First-principles data

With PBEsol, we obtain for LiLa2CuO2S2 (space group P-4m2) a V/N of 16.5 A^3/atom.
Calculations on CoAgAl2 (space group Fm-3m) (at 2.5 GPa) with PBEsol yield a V/N of 13.3 A^3/atom.
Calculations on triclinic Fe$_{10}$CoPd (space group P$\bar{1}$, #2) with r2SCAN yield a V/N of 12.0 A^3/atom.
With PET-OMat-S (machine-learned potential), we obtain for NaTlIn2Cl4 (space group P2/m) a V/N of 31.5 A^3/atom.
Calculations on tetragonal Ba$_{2}$Ca$_{2}$SbBiSe (space group I4mm, #107) with r2SCAN yield a V/N of 37.9 A^3/atom.
Calculations on tetragonal CoPt$_{2}$Ni (space group P4/mmm, #123) with WC yield a V/N of 13.0 A^3/atom.
With MACE-MPA-0+D3(BJ) (machine-learned potential), we obtain for triclinic BiSb$_{3}$P$_{4}$Se$_{4}$ (space group P1, #1) a V/N of 25.8 A^3/atom.
With PBEsol, we obtain for Zn2SnSiW2O12 (space group P-3) a V/N of 10.3 A^3/atom.
Calculations on trigonal NaLi$_{2}$LaBi$_{2}$ (space group P$\bar{3}$m1, #164) with optB86b-vdW yield a V/N of 25.7 A^3/atom.
With r2SCAN, we obtain for hexagonal Ca$_{2}$Cu$_{2}$AsSb (space group P$\bar{6}$m2, #187) a V/N of 21.7 A^3/atom.
With rev-vdW-DF2, we obtain for orthorhombic Y$_{3}$ZrAs$_{4}$ (space group Cmmm, #65) a V/N of 23.3 A^3/atom.
Calculations on monoclinic CaMg$_{2}$CdTe$_{3}$Se (space group C2/m, #12) with HSE06 yield a V/N of 27.0 A^3/atom.
With r2SCAN, we obtain for tetragonal PtNi$_{2}$Ga (space group I$\bar{4}$m2, #119) (at 2.5 GPa) a V/N of 12.3 A^3/atom.
With r2SCAN, we obtain for double perovskite Ba$_{2}$ZnUO$_{6}$ a V/N of 14.8 A^3/atom.
With PBEsol, we obtain for rhombohedral Cd$_{3}$MnTe$_{4}$ (space group R3m, #160) a V/N of 33.3 A^3/atom.
Calculations on tetragonal SrPd$_{2}$GaAl (space group I$\bar{4}$m2, #119) with OFR2 yield a V/N of 19.8 A^3/atom.
With r2SCAN, we obtain for trigonal Ni$_{2}$Pd$_{4}$Cu$_{3}$Al$_{3}$ (space group P3m1, #156) a V/N of 13.0 A^3/atom.
With PBEsol, we obtain for orthorhombic In$_{4}$GaAsSb$_{4}$ (space group Imm2, #44) (-1.6% biaxial strain in the (001) plane) a V/N of 31.6 A^3/atom.
With r2SCAN, we obtain for monoclinic Zn$_{2}$SSe (space group Cm, #8) (-1% uniaxial strain along [100]) a V/N of 21.0 A^3/atom.
Calculations on hexagonal MgIn$_{2}$P$_{2}$ (space group P6$_{3}$/mmc, #194) with PET-OMAD-S (machine-learned potential) yield a V/N of 22.5 A^3/atom.
With r2SCAN, we obtain for orthorhombic LiSb$_{3}$O$_{4}$Br$_{2}$ (space group Amm2, #38) a V/N of 17.6 A^3/atom.
Calculations on tetragonal In$_{5}$NAs$_{4}$ (space group I4/mmm, #139) with PET-OMat-S (machine-learned potential) yield a V/N of 22.0 A^3/atom.
With r2SCAN, we obtain for cubic LiZrCu$_{4}$ (space group F$\bar{4}$3m, #216) a V/N of 13.8 A^3/atom.
Calculations on rhombohedral OsF$_{6}$ (space group R$\bar{3}$, #148) with vdW-DF2 yield a V/N of 12.9 A^3/atom. Measurements on OsF6 (Pnma) find a volume of 14.16 Å³/atom (diffraction).